DFT results

face-centered cubic Pb by HSE06 -> Θ$_{D}$ 115 K [measured: Debye temperature 105 K (0 K, from elastic constants)]
monoclinic LaPO$_{4}$ by r²SCANh -> calculated direct band gap 6.89 eV [measured: band gap 8.7 eV]
IrSe$_{2}$ [Pnma] by BEEF-vdW -> a 21.378 Å, unit cell dimension b 3.813 Å, c-axis length 6.059 Å [measured: a = 20.94, b = 3.74, c = 5.93 Å (diffraction, on the paper's own axes)]
calcite-type VBO$_{3}$ by SCAN -> a 4.615 Å, c-axis length 14.500 Å [measured: a = 4.573, c = 14.32 Å (diffraction)]